Calculated properties

With DFT (PBEsol), we obtain for CaMg$_{2}$Sb$_{2}$ (P-3m1, #164) (+2% (0001) biaxial strain) a lattice constant a of 4.736 Å, a lattice constant c of 7.364 Å, a density of 3.857 g/cm³, a mean distance to the nearest neighbour of 2.958 Å, a shortest distance from Sb to its first shell of neighbours of 2.882 Å and a longest distance from Sb to its first shell of neighbours of 3.259 Å. When unstrained CaMg2Sb2 (Al2CaSi2 type, P-3m1) is measured, the density is 3.95 g/cm³ (direct density measurement). When unstrained CaMg2Sb2 (CaAl2Si2 type, trigonal, P-3m1) is measured, a = 4.66, c = 7.58 Å (literature diffraction). With r2SCAN meta-GGA, we obtain for CuGeS$_{4}$Sc (I-4, #82) a static dielectric constant of 9.4. Calculations on ordered Cd$_{0.75}$Hg$_{0.25}$S (P-43m, #215) with GAM yield a volume of 27.2 Å³/atom. Calculations on ordered CdSi$_{0.5}$Ge$_{0.5}$PBi (C2, #5) with DFT (PBEsol) yield a shear modulus (Hill average) of 20.42 GPa, a Young's modulus (Hill average) of 54.17 GPa, a highest zone-centre vibration of the computed cell of 407.3 cm⁻¹, an energy of mixing from CdGePBi and CdSiPBi in the I212121 structure of -1.110 meV/atom, a Poisson's ratio (Hill average) of 0.327 and a longitudinal speed of sound in a polycrystal of 3.561 km/s.